Simulation summary

[SevenNet-0 (machine-learned potential)] SrBiO2I (Cmcm), ε_biax = +1% in the (010) plane: V/N = 24.4 Å³/atom; vs observed: unstrained SrBiO2I (Cmcm): volume = 22.80 Å³/atom (diffraction)
[PET-OMAD-S+D3(BJ) (machine-learned potential)] CuInW2O8 (P2): V/N = 11.3 Å³/atom; vs observed: CuInW2O8 (C2/c): volume = 11.68 Å³/atom (diffraction)
[SevenNet-0 (machine-learned potential)] K2VBiO6 (P4/mmm), P = 4 GPa: V/N = 13.2 Å³/atom
[PET-MAD-S 1.6 (machine-learned potential)] ZrSiO (P4/nmm): V/N = 13.3 Å³/atom